Computed values

When TiMo6Al (Pm-3) (under uniaxial strain of +3% in the [111] direction) is calculated with EAM (force field), the mean atomic volume is 16.6 Å3/atom.

We ran PBEsol+U on CaLa2CrO6 (R-3) and found that its density of states within about 0.2 eV of the Fermi energy is 0.482 states/eV per atom, its spin polarisation of the electronic states near the Fermi level is 100 % and its largest atomic spin magnetic moment is 2.295 μ_B.

When a sheet of FeCoO4 (+2% in-plane biaxial strain) is calculated with LDA, the magnetic moment per atom is 0.30 μ_B/atom.

We ran rev-vdW-DF2 on Mn2P2S3Se3 (Cm) and found that its computed electronic band gap is 0.71 eV.

We ran r²SCAN on WTiGe2 (Pmm2) and found that its longest W–X distance (X = first-shell neighbor) is 3.129 Å.

We ran PET-OMat-S (machine-learned potential) on Li3In (Fm-3m) (on the lattice of Li3Hg) and found that its polycrystalline longitudinal elastic wave velocity vl is 3.940 km/s, its transverse elastic wave velocity in the polycrystal is 2.198 km/s and its θD^el is 281.3 K.

When Ag3Zn (Pm-3m) is calculated with LDA, the mean atomic volume is 15.4 Å3/atom.

We ran GGA-PBEsol on V2Se5 (Pbam) and found that its density of states within about 0.4 eV of the Fermi energy is 0.688 states/eV per atom and its ΔE relative to I4/mmm is -169.6 meV atom⁻¹.

When Ge3Si3N8 (R3) (-3.6% biaxial strain parallel to (0001)) is calculated with GGA-PBE, the mean atomic volume is 10.1 Å3/atom.

We ran r²SCAN on Ruddlesden-Popper Sr2TiO4 (I4/mmm) (under uniaxial strain of +1% in the [100] direction) and found that its c lattice constant is 12.58 Å, its mass per unit volume is 4.957 g/cm^3, its ⟨dNN⟩ is 2.112 Å, its shortest bond length from O to its first coordination sphere is 1.944 Å, its longest O–X distance (X = first-shell neighbor) is 1.986 Å and its strain averaged over the two transverse directions is -0.218 %. When unstrained Sr2TiO4 (I4/mmm) is measured, the density is 4.7 g/cm³. When unstrained Sr2TiO4 (tetragonal Ruddlesden-Popper n=1, I4/mmm) is measured, a = 3.89, c = 12.609 Å (ceramic, powder XRD).

When HfZrO4 (P-4m2) (under uniaxial strain of -1.5% in the [001] direction) is calculated with AM05, the mean atomic volume is 10.8 Å3/atom.

When InPb (Pm-3m) is calculated with GGA-PBE, the mean atomic volume is 30.1 Å3/atom.

We ran GGA-PBE on NbVN2 (P3m1) (under uniaxial strain of +1% in the [1-100] direction) (remark: doubtful: the average over energy may be far from the value at the Fermi level itself, and can even change the other way) and found that its density of states within about 0.2 eV of the Fermi energy is 0.571 states/eV per atom.

We ran PET-OMat-S (machine-learned potential) on MnCoPdNi (Pmmm) and found that its formation energy from the elements is -0.04 eV/atom.

When TaMo (R-3m) is calculated with GGA-PBE, the density of states within about 0.2 eV of the Fermi energy is 0.964 states/eV per atom.

We ran HSE03 on a sheet of WTiSe4 and found that its computed electronic band gap is 0.00 eV.

When body-centered tetragonal ZnO is calculated with SevenNet-l3i5+D3(BJ) (machine-learned potential), the bulk elastic modulus is 123 GPa. In experiments on ZnO (hexagonal, P63mc), the bulk modulus is 143.5 GPa (single crystal, 293 K, Reuss value from single-crystal elastic constants).

We ran GGA-PBE on SrAl6ZrO12 (C2) (-3% biaxial strain in the (100) plane) and found that its longest Sr–X distance (X = first-shell neighbor) is 2.393 Å and its εzz (z normal to the (100) plane) is 1.717 %.

When TiO2 (P4_2/nmc) (using the HfO2 cell parameters) is calculated with WC, the average electron effective mass is 0.70 m0. In the lab, unstrained TiO2 (anatase, I41/amd) shows an electron mass of 1 m_e (smallest effective mass, slightly oxygen-deficient).

We ran r²SCAN on Al2ScInN4 (P2/m) and found that its mean atomic volume is 10.1 Å3/atom.

We ran PET-OMat-S+D3(BJ) (machine-learned potential) on a sheet of WMoS4 (uniaxial Δa/a0 = +0.8%, with a the shortest lattice vector) and found that its ΔE vs. the undeformed cell is 0.724 meV atom⁻¹ and its uniaxial stress as force per unit width (positive for tension) is 0.987 N/m.

When Ag4HfSe2S2 (P-42_1m) is calculated with SevenNet-0 (machine-learned potential), the second-order elastic constant C44 is 4.86 GPa.

We ran vdW-DF on NbWMo2S8 (Imm2) (+0.5% biaxial strain parallel to (010)) and found that its computed electronic band gap is 0.00 eV.

We ran HSE06@PBE on SnSi3Ge4 (P-43m) (+2% biaxial strain in the (001) plane, other dimensions held) and found that its computed direct gap Eg,dir is 0.594 eV.

When Co3Pd2Si10 (C2/m) (using the Co3Ni2Si10 cell parameters) is calculated with r²SCAN, the density of states within about 0.4 eV of the Fermi energy is 0.179 states/eV per atom.

When BaAg2ZrTe4 (Cmm2) is calculated with PET-OMAD-S (machine-learned potential), the mean atomic volume is 33.0 Å3/atom.

We ran optB86b-vdW on HfSiO4 (F-43m) and found that its mean atomic volume is 23.2 Å3/atom. Experimentally, HfSiO4 (I41/amd) has a volume of 10.73 Å³/atom (diffraction).

When InGa3Al2N6 (Cm) is calculated with GGA-PBEsol, the average electron effective mass is 0.20 m0.

When ScNi6AsP3 (P-6m2) is calculated with PET-OMAD-S (machine-learned potential), the mean atomic volume is 12.1 Å3/atom.

We ran HSE06@PBE on BaSb2O6 (P-31m) and found that its computed direct gap Eg,dir is 4.817 eV.

We ran GGA-PBE on MgZnO2 (Pmn2_1) (-0.8% biaxial strain parallel to (001)) and found that its unit cell dimension a is 3.276 Å, its b lattice parameter is 5.628 Å, its c lattice constant is 5.283 Å, its mass per unit volume is 4.149 g/cm^3, its ⟨dNN⟩ is 1.983 Å and its shortest bond length from Mg to its first coordination sphere is 1.978 Å.

We ran PBE+U on LiCrF4 (I4_1/amd) and found that its largest atomic spin magnetic moment is 2.906 μ_B.